Simulation summary

- SmTeBr in Pnma, orthorhombic: r²SCAN, quasi-harmonic to first order α$_V$/3 at 300 K (r2SCAN) 16.1 ppm/°C, r2SCAN Grüneisen parameter γ at 300 K 2.01, (∂P/∂T)_V at 300 K (r2SCAN) 2.84 MPa/K, r2SCAN a-axis CTE at 300 K 20.9 ppm/°C, linear thermal expansion coefficient along the b axis at 300 K (r2SCAN) 10.1 ppm/°C, r²SCAN linear thermal expansion coefficient α$_c$ at 300 K 17.2 ppm/°C
- CsRh$_2$Cd$_4$ in P4/mmm, tetragonal: r²SCAN volume 28 A^3/atom
- Sr$_2$BiSbO$_6$ in R$\bar{3}$, rhombohedral: HSE06 calculated band gap 3.3 eV
- NaLi$_2$Au$_4$ in I4/mmm, tetragonal: r²SCAN formation enthalpy -0.4 eV/atom
- Ni$_2$ZnGe$_2$ in P$\bar{3}$m1, trigonal: r²SCAN mass density 7.95 g cm⁻³, atomisation energy per atom 3.91 eV/atom, DOS at the Fermi level 0.227 per eV per atom
- RbIn(CO$_3$)$_2$ in C2/c, monoclinic: HSE06 calculated smallest direct gap 5.76 eV, mass density 3.88 g cm⁻³
- γ-silver sulfide iodide: r²SCAN, of the electrons alone, at long wavelengths index of refraction (n) 2.717, birefringence Δn 0.011
- ZnSeS$_2$ in Ama2, orthorhombic: r²SCAN magnetic moment 0.0 Bohr magnetons per atom
- HgIn2O4 in Fd-3m: HSE06 calculated smallest direct gap 1.68 eV
- B1 thorium monoselenide: PBEsol line resistivity at 8 nm linewidth and 300 K (square cross-section) 22.6 μΩ-cm
- ordered CoSeI$_{0.5}$Cl$_{0.5}$ in Pmm2, orthorhombic: r²SCAN+rVV10 (remark: the magnetic order is undecided) maximum atomic magnetic moment μ$_{max}$ 0.19 μB, magnetization 0.01 T, absolute value of the spin polarization at E$_F$ 39 %, magnetic energy difference ΔE = E$_{other}$ − E$_{FM}$ (lowest-energy other order) 0.0 meV per magnetic atom
- CaPtP in I41md: anisotropic Eliashberg theory in PBEsol anisotropic Eliashberg T$_c$ 0.5 K
- Pb$_2$(CO$_3$)F$_2$ in Cm, monoclinic: r²SCAN+rVV10 formation enthalpy -1.9 eV/atom
- BaSr(TeO3)2 in P1: DD-r²SCANH with spin-orbit coupling calculated band gap 6.1 eV
- chromatite (calcium chromate): r²SCAN volume 14 A^3/atom [experiment: volume = 13.89 Å³/atom (diffraction)]
- Rb$_3$Co$_2$H$_9$ in C2/m, monoclinic: r²SCAN volume 13 A^3/atom
- Gd$_2$SnO$_2$I$_4$ in I4/mmm, tetragonal: r²SCAN+rVV10, calibrated ¹¹⁹Sn Mössbauer isomer shift 4.01 mm/s
- thallium indium disulfide-II in R$\bar{3}$m, rhombohedral: r²SCAN with spin-orbit coupling signed inversion gap at the r2SCAN level (positive if normal, negative if inverted) 1.59 eV
- Rb$_3$Au$_3$As$_2$ in R$\bar{3}$m, rhombohedral: r²SCAN+rVV10 mass density 7.09 g cm⁻³, atomisation energy per atom 3.05 eV/atom
- α-ZrNI in Pmmn: evGW0 from PBE E$_g$^dir (evGW₀) 2.97 eV
- Sr2SBr2 in P-3m1: optB86b-vdW calculated band gap 3.4 eV
- BiF$_4$ in I4/mmm, tetragonal: r²SCAN+rVV10, for the best-conducting or the mean polarisation interband onset energy (interband ε₂ = 1, best-conducting or average polarisation) 3.47 eV, E$_{pl}$ of the lowest plasmon mode (best-conducting or average polarization) 2.03 eV
- Rb$_2$CuGaP$_2$ in Pmmn, orthorhombic: r²SCAN+rVV10 formation enthalpy -0.5 eV/atom
- Na2ZnGeS4 in I-4: r²SCAN electronic part of the relative permittivity (ε$_{el}$) 4.32, lowest zone-centre optical mode frequency 83 cm-1, frequency of the highest optical mode at the Γ point (LO–TO splitting included) 422 cm-1, average polar-mode frequency ⟨ω⟩ 142 cm-1